{"formula": "tetragonal YAu2", "sg": "I4/mmm, tetragonal", "xc": "vdW-DF2", "formation energy [eV atom⁻¹]": -0.98, "experimental value": "formation enthalpy -253.8 kJ/mol (high-temperature direct synthesis calorimetry)"}
{"formula": "monoclinic Sn2P2S6", "sg": "Pc, monoclinic", "case": "using the r²SCAN-relaxed structure", "xc": "evGW0", "theoretical minimum direct energy gap [eV]": 3.48}
{"formula": "chalcopyrite CuGaS2", "sg": "I-42d, tetragonal", "xc": "revTPSS", "modulus of elasticity in shear (isotropic) [GPa]": 33.3, "polycrystalline Young's modulus E [GPa]": 87.7, "Poisson's ratio (polycrystalline average)": 0.319, "elastic constant C11 [GPa]": 107, "elastic constant C12 [GPa]": 66.6, "elastic constant C13 [GPa]": 67.4}
{"formula": "geikielite (MgTiO3)", "xc": "PBE0", "modulus of elasticity in shear (isotropic) [GPa]": 95.7, "polycrystalline Young's modulus E [GPa]": 244, "Poisson's ratio (polycrystalline average)": 0.275, "elastic constant C11 [GPa]": 353, "elastic constant C12 [GPa]": 149, "elastic constant C13 [GPa]": 89.9}
{"formula": "YMnO3", "sg": "P63cm", "xc": "r2SCAN", "spin moment per Mn atom [μ_B]": 3.18, "experimental value": "ordered moment 2.9 μB (hexagonal, for Mn, 30 K, neutron powder diffraction)"}
{"formula": "alpha-MnS", "xc": "RPBE", "remark": "in its own antiferromagnetic order", "net spin moment [μB/atom]": 0.00}
{"formula": "BaLa2In2Se7", "sg": "Pbam", "xc": "HSE06+D3", "theoretical band-gap energy [eV]": 1.49}
{"formula": "yellow-phase CsSnI3", "sg": "Pnma", "xc": "r2SCAN", "length of lattice vector a [Å]": 10.600, "b [Å]": 4.775, "lattice parameter c [Å]": 17.922, "experimental value": "a = 10.35, b = 4.763, c = 17.684 Å (300 K, X-ray diffraction, on the paper's own axes)"}
{"formula": "stolzite (PbWO4)", "xc": "MS2", "length of lattice vector a [Å]": 5.464, "lattice parameter c [Å]": 11.991, "experimental value": "a = 5.45, c = 12.03 Å (H0_4)"}
{"formula": "red bronze KMo3O9", "xc": "optB86b-vdW", "spin moment per Mo atom [μ_B]": 0.00}
{"formula": "rhombohedral Sr3Cr2O8", "sg": "R-3m, rhombohedral", "xc": "PBE+U", "atomic volume [Å3/atom]": 14.3, "experimental value": "volume 13.89 Å³/atom (diffraction)"}
{"formula": "Ba2YInSe5", "sg": "Cmc21", "case": "on the r2SCAN+rVV10 structure", "xc": "G₀W₀@HSE06", "theoretical band-gap energy [eV]": 2.69, "experimental value": "band gap 2.31 eV (powder, diffuse reflectance)"}
{"formula": "rhombohedral K2Mg(CO3)2", "sg": "R-3m, rhombohedral", "xc": "B3LYP", "modulus of elasticity in shear (isotropic) [GPa]": 28.6, "polycrystalline Young's modulus E [GPa]": 72.9, "Poisson's ratio (polycrystalline average)": 0.273, "elastic constant C11 [GPa]": 156, "elastic constant C12 [GPa]": 51.8, "elastic constant C13 [GPa]": 22.3}
{"formula": "perovskite KCuF3", "sg": "I4/mcm, tetragonal", "xc": "MS2", "length of lattice vector a [Å]": 5.885, "lattice parameter c [Å]": 7.820, "experimental value": "a = 5.855, c = 7.846 Å (tetragonal perovskite, 295 K)"}
{"formula": "fluorite-type PbF2", "xc": "B3LYP", "high-frequency relative permittivity": 2.97, "experimental value": "electronic permittivity 2.9 (fluorite, approximate value)"}
{"formula": "Zn2In2S5", "sg": "R3m", "case": "on the r2SCAN+rVV10 structure", "xc": "LC-ωPBE", "theoretical minimum direct energy gap [eV]": 5.32, "experimental value": "band gap 2.65 eV (IIIa, 77 K, direct, E perpendicular to c, reflection)"}
{"formula": "monoclinic Ag2In2GeSe6", "sg": "Cc, monoclinic", "xc": "MS2", "formation energy [eV atom⁻¹]": -0.33}
{"formula": "defect stannite HgIn2Te4", "xc": "vdW-DF3-opt2", "length of lattice vector a [Å]": 6.232, "lattice parameter c [Å]": 12.643, "experimental value": "a = 6.186, c = 12.37 Å (defect stannite)"}
{"formula": "cubic Ru3Sn7", "sg": "Im-3m, cubic", "xc": "PBE", "length of lattice vector a [Å]": 9.473, "experimental value": "a = 9.35 Å (D8f)"}
{"formula": "Hf2SnC MAX phase", "sg": "P63/mmc", "xc": "BEEF-vdW", "elastic constant C33 [GPa]": 246, "elastic constant C44 [GPa]": 97.9, "elastic constant C66 [GPa]": 89.6}
{"formula": "Mn7SiO12", "sg": "I41/acd", "xc": "B3LYP", "elastic constant C33 [GPa]": 315, "elastic constant C44 [GPa]": 77.8, "elastic constant C66 [GPa]": 53.2}
{"formula": "hcp Tm", "sg": "P63/mmc", "xc": "r2SCAN", "polycrystalline Young's modulus E [GPa]": 80.3, "Poisson's ratio (polycrystalline average)": 0.210, "elastic constant C11 [GPa]": 94.0, "elastic constant C12 [GPa]": 32.4, "elastic constant C13 [GPa]": 18.3, "elastic constant C33 [GPa]": 90.2, "experimental value": "Young's modulus 75.5 GPa (hcp), Poisson's ratio 0.213 (polycrystal, 295 K), C11 92.5 GPa (ultrasonic velocities at room temperature), C12 33.5 GPa (ultrasonic velocities at room temperature), C33 81.5 GPa (ultrasonic velocities at room temperature)"}
{"formula": "HgCl2", "sg": "Pnma", "case": "on the r2SCAN+rVV10 structure", "xc": "HSE06 with spin-orbit coupling", "theoretical band-gap energy [eV]": 4.12, "experimental value": "band gap 4.4 eV"}
{"formula": "ScCo2", "sg": "Fd-3m", "xc": "r2SCAN", "spin moment per Sc atom [μ_B]": 0.43, "spin moment per Co atom [μ_B]": 1.53}
{"formula": "monoclinic CsSbS2", "sg": "P2_1/c, monoclinic", "xc": "r²SCANh", "formation energy [eV atom⁻¹]": -0.88}
{"formula": "orthorhombic KCN", "sg": "Pmmn, orthorhombic", "xc": "BEEF-vdW, Reuss's bound, as under hydrostatic pressure", "incompressibility [GPa]": 16, "experimental value": "KCN (NaCl type, Fm-3m): bulk modulus 14.3 GPa"}
{"formula": "AlB2-type VB2", "sg": "P6/mmm, hexagonal", "xc": "PBEsol", "modulus of elasticity in shear (isotropic) [GPa]": 257, "polycrystalline Young's modulus E [GPa]": 599, "Poisson's ratio (polycrystalline average)": 0.168, "elastic constant C11 [GPa]": 712, "elastic constant C12 [GPa]": 127, "elastic constant C13 [GPa]": 135, "experimental value": "Young's modulus 510 GPa"}
{"formula": "hexagonal Zn2Mo3O8", "sg": "P6_3mc, hexagonal", "xc": "vdW-DF-cx", "theoretical minimum direct energy gap [eV]": 1.70, "experimental value": "smallest direct gap 1.9 eV (single crystal, photoelectrochemical photocurrent spectrum)"}
{"formula": "monoclinic OsO4", "sg": "C2/c, monoclinic", "xc": "BEEF-vdW", "atomic volume [Å3/atom]": 18.7, "experimental value": "OsO4 (C2): volume 16.43 Å³/atom (diffraction)"}
{"formula": "L10 NbIr", "xc": "PBEsol", "modulus of elasticity in shear (isotropic) [GPa]": 117, "polycrystalline Young's modulus E [GPa]": 307, "Poisson's ratio (polycrystalline average)": 0.319, "elastic constant C11 [GPa]": 473, "elastic constant C12 [GPa]": 147, "elastic constant C13 [GPa]": 211, "experimental value": "Young's modulus 268 GPa (L1_0)"}
{"formula": "orthorhombic CsCeCdSe3", "sg": "Cmcm, orthorhombic", "case": "lattice parameters and atomic positions from r2SCAN+rVV10", "xc": "r²SCAN+U, with Ce³⁺ and U = 5 eV", "theoretical band-gap energy [eV]": 2.58, "experimental value": "band gap 2.4 eV (orthorhombic)"}
{"formula": "wurtzite CdSe", "sg": "P6_3mc, hexagonal", "case": "lattice parameters and atomic positions from r2SCAN+rVV10", "xc": "GLLB-SC", "theoretical band-gap energy [eV]": 1.51, "experimental value": "band gap 1.75 eV (n-type)"}